RbBa3Hf3O8F3 (space group P4/nmm, tetragonal) | HSE06 hybrid DFT | computed direct band gap: 5.48 eV
W2MoTe6 (space group Cmcm, orthorhombic) | HSE06 hybrid DFT | computed direct band gap: 1.37 eV | computed band-gap energy (incl. SOC): 0.96 eV
SrAu2F8 (space group P2/c, monoclinic) | HSE06 hybrid DFT | computed direct band gap: 4.40 eV
sodium peroxide (Na2O2) (space group Cmce, orthorhombic) | HSE06 hybrid DFT | computed direct band gap: 4.73 eV
Cu2RuSiSe4 (space group I-42m, tetragonal) | HSE06 hybrid DFT | computed direct band gap: 1.11 eV | mass per unit volume: 5.43 g cm⁻³ | decomposition energy ΔEd (compound minus competing phases): 246 meV/atom
Na4Pb2Si3O12 (space group R-3c, rhombohedral) | HSE06 hybrid DFT | computed direct band gap: 3.29 eV
NaInSi2P4 (space group I-4, tetragonal) | HSE06 hybrid DFT | computed direct band gap: 1.72 eV | mass per unit volume: 3.04 g cm⁻³ | decomposition energy ΔEd (compound minus competing phases): 96 meV/atom
CsAcTe2 (space group R-3m, rhombohedral) | HSE06 hybrid DFT | computed direct band gap: 2.89 eV | computed band-gap energy (incl. SOC): 2.20 eV
KPb4V3O12 (space group P-3) | HSE06 hybrid DFT | computed direct band gap: 4.23 eV | mass per unit volume: 5.97 g cm⁻³ | decomposition energy ΔEd (compound minus competing phases): -23 meV/atom
Mg2SnSiP4 (space group Pc, monoclinic) | HSE06 hybrid DFT | computed direct band gap: 2.37 eV | computed band-gap energy (incl. SOC): 2.36 eV
Al4Sb3As (space group P-43m) | r2SCAN+rVV10 | computed direct band gap: 1.27 eV
Be4Si3BC3N (space group P63mc) | HSE06 hybrid DFT | computed direct band gap: 3.88 eV
Cu2ReCl6 (space group P21/c, monoclinic) | HSE06 hybrid DFT | computed direct band gap: 2.35 eV | computed band-gap energy (incl. SOC): 2.21 eV
Ra2MgO2F2 (space group I4/mmm, tetragonal) | HSE06 hybrid DFT | computed direct band gap: 4.43 eV | computed band-gap energy (incl. SOC): 4.19 eV
CaBiZnVO6 (space group Pnma, orthorhombic) | HSE06 hybrid DFT | computed direct band gap: 4.46 eV
NaCrTiO4 (space group Pmmn) | HSE06 hybrid DFT | computed direct band gap: 3.89 eV
SrScAlO4 (space group Pnma, orthorhombic) | HSE06 hybrid DFT | computed direct band gap: 5.08 eV | mass per unit volume: 4.71 g cm⁻³ | decomposition energy ΔEd (compound minus competing phases): 131 meV/atom
Cu2SiO3 (space group C2/c, monoclinic) | HSE06 hybrid DFT | computed direct band gap: 3.31 eV
barium tetrafluorostannate (BaSnF4) (space group P4/nmm, tetragonal) | HSE06 hybrid DFT | computed direct band gap: 4.52 eV
TlPt3O4 (space group Fm-3m, cubic) | HSE06 hybrid DFT | computed direct band gap: 2.39 eV | computed band-gap energy (incl. SOC): 1.40 eV
calcium thioaluminate (CaAl2S4) (space group I422, tetragonal) | HSE06 hybrid DFT | computed direct band gap: 4.80 eV; vs experimental value: CaAl2S4 (Fddd): band gap 4.63 eV (single crystal, 300 K, optical energy gap)
LiTlO2 (space group I41/amd, tetragonal) | HSE06 hybrid DFT | computed direct band gap: 2.55 eV | computed band-gap energy (incl. SOC): 1.23 eV
orthorhombic copper germanate (space group Pmma, orthorhombic) | HSE06 hybrid DFT | computed direct band gap: 3.87 eV; vs experimental value: CuGeO3 (dehydrated dioptase type, R-3): band gap 3.47 eV (powder, 300 K, UV-VIS reflectance)
BeZnSi2As4 (space group P-42c, tetragonal) | HSE06 hybrid DFT | computed direct band gap: 1.58 eV | computed band-gap energy (incl. SOC): 1.18 eV
Pt4Br7F9 (space group Pm) | HSE06 hybrid DFT | computed direct band gap: 1.96 eV | computed band-gap energy (incl. SOC): 1.68 eV
AlHfO3F (space group Pc, monoclinic) | HSE06 hybrid DFT | computed direct band gap: 6.70 eV | computed band-gap energy (incl. SOC): 6.46 eV
MgBe2Te3 (space group Cc) | HSEsol | computed direct band gap: 2.97 eV | computed band-gap energy (incl. SOC): 2.32 eV | mass per unit volume: 4.67 g cm⁻³ | decomposition energy ΔEd (compound minus competing phases): 45 meV/atom
magnesium sulfide (MgS) (space group P63/mmc, hexagonal) | HSE06 hybrid DFT | computed direct band gap: 4.76 eV | mass per unit volume: 2.66 g cm⁻³ | decomposition energy ΔEd (compound minus competing phases): 14 meV/atom; vs experimental value: MgS (cubic, Fm-3m): density 2.68 g/cm³ (298 K)
CsAgHg2Si2Te6 (space group P-1, triclinic) | r2SCAN+rVV10 | computed direct band gap: 0.98 eV
VSbO5 (space group P212121, orthorhombic) | r2SCAN meta-GGA | computed direct band gap: 2.93 eV
Cs2Li2SeS (space group C2/m, monoclinic) | HSE06 hybrid DFT | computed direct band gap: 2.51 eV | computed band-gap energy (incl. SOC): 2.47 eV | mass per unit volume: 3.21 g cm⁻³ | decomposition energy ΔEd (compound minus competing phases): 196 meV/atom
Na2Zn7Sn2As8 (space group P42/nmc, tetragonal) | HSE06 hybrid DFT | computed direct band gap: 0.47 eV